PBE0 gives chromous chloride (CrCl₂) (space group Pnnm, No. 58) a calculated band gap Eg of 4.70 eV. PBE gives iron orthotitanate (Fe₂TiO₄) (space group Imma, No. 74) a calculated band gap Eg of 0.00 eV. In experiments on Fe2TiO4 (Fd-3m), the band gap is 2.2 eV. CAM-B3LYP gives Cs₂Hg₃I₈ (space group Cm, No. 8) (after r2SCAN+rVV10 structural relaxation) a calculated band gap Eg of 5.15 eV. r2SCAN with spin-orbit coupling predicts that potassium nonahydridorhenate(VII) (K₂ReH₉) (space group P6̄2m, No. 189) (r2SCAN-optimized structure) has a calculated band gap Eg of 5.55 eV. G0W0 from PBE predicts that rhombohedral B4C (space group R-3m) (on the r2SCAN structure) has a calculated band gap Eg of 2.54 eV. Experimentally, it has a band gap of 2.09 eV (boron carbide, exact stoichiometry not stated; later revised value). DD-RSH-CAM predicts that LBO (lithium triborate) (r2SCAN-optimized structure) has a calculated band gap Eg of 11.06 eV. In the lab, it shows a band gap of 7.75 eV (298 K, direct). DD-RSH-CAM gives half-Heusler yttrium platinum antimonide (r2SCAN-optimized structure) (remark: without spin–orbit coupling, which may invert its bands) a calculated band gap Eg of 0.66 eV. Experiment gives it a band gap of 0.16 eV (high-temperature resistivity). CAM-B3LYP gives alpha-lithium nitride (r2SCAN-optimized structure) a calculated band gap Eg of 5.01 eV. In experiments on it, the band gap is 2.2 eV (300 K). HSE06 predicts that TbInO3 (space group P63cm) (on the r2SCAN structure) (remark: 4f levels left out) has a calculated band gap Eg of 3.52 eV. HISS predicts that pyrochlore yttrium dititanate (space group Fd3̄m, No. 227) (r2SCAN-optimized structure) has a calculated band gap Eg of 5.30 eV. DD-RSH-CAM predicts that tetraindium tritelluride (In₄Te₃) (space group Pnnm, No. 58) (after r2SCAN+rVV10 structural relaxation) (remark: without spin–orbit coupling, which may invert its bands) has a calculated band gap Eg of 0.46 eV. Measurements on In4Te3 (Pnnm) find a band gap of 0.46 eV. HSE06 gives kamiokite (Fe₂Mo₃O₈) (at the r2SCAN+U geometry) a calculated band gap Eg of 1.95 eV. As measured, it has a band gap of 1.0 eV (polar hexagonal A2Mo3O8 (kamiokite type), single crystal, optical transmittance).